Calculated properties

Formula, Symmetry, System, Method, Remark, Result, measured
Ir2AgPt3Ni2Al8, Amm2, -, MACE-MPA-0 (machine-learned potential), -, formation energy -0.7 eV/atom, -
Co1 Ge1 Sr2, R3m, in the Sr2IrGe lattice, DFT-r2SCAN, "doubtful: differences from other cells or methods may come from unequal k-meshes, smearings or other settings", bulk modulus 19 GPa, -
MgAl2O4 spinel, Fd-3m, -0.75% uniaxial strain along [111], DSH, "doubtful: the k-mesh, or the interpolation on it, may be too coarse", onset of strong absorption (10 per μm) 9.237 eV, -
Ca3 In3 O14 Sn2 V1, P321, -, DD-r2SCANH, doubtful, extinction coefficient at 589 nm 0.000, -
In3 Pd4, R-3, under uniaxial strain of +2.25% in the [1-100] direction, r2SCAN+D3(BJ)-ATM, -, density of states within about 0.4 eV of the Fermi level 0.350 states/eV per atom, -
Co1 Hf1 Si1, Pnma, biaxially strained by +1.2% in the (001) plane, PET-OMat-S (machine-learned potential), -, volume 15 Å³/atom, -
Cd6 Ni1, R-3, -, DFT-HSE06, -, volume 19 Å³/atom, -
WNbPt2, Cmmm, on the lattice of WMoPt2, rSCAN, -, density of states within about 0.2 eV of the Fermi level 0.697 states/eV per atom; mean Fermi velocity 4.573 10⁵ m/s, -
Cr2 Ni1 S4, C2/m, -, DFT-r2SCAN, -, magnetic moment 0.9 μB/atom, -
F2 H4 O2 Zn1, C2/m, -, DFT-r2SCAN, -, calculated smallest direct gap 5.262 eV, -
Be4 Mg1 S1 Se4, R3m, biaxially strained by +3% in the (10-10) plane, EV93, -, hole mass (harmonic mean over directions) 0.644 m_e, -
hexagonal boron nitride, -, "uniaxially strained by -3.6% along [1-100], zero transverse strain", HSE06@PBE, -, calculated smallest direct gap 4.993 eV, "BN (hexagonal (h-BN), P63/mmc): smallest direct gap 6.45 eV (film, doped, 300 K, photocurrent excitation spectroscopy)"
F6 Ga1 Tl1, R-3, biaxially strained by +1.5% in the (0001) plane, revM06, -, calculated smallest direct gap 7.259 eV, -
wolframite-type nickel molybdate, P2/c, 120° spin-spiral state, DFT-PBEsol, -, mean distance to the nearest neighbour 1.867 Å, -
scheelite-type lanthanum arsenate, -, -, DFT-HSE06, -, volume 13 Å³/atom, -
Bi1 Ge2 Sc1 Se5, R3m, -, r2SCAN+rVV10, -, formation energy -0.7 eV/atom, -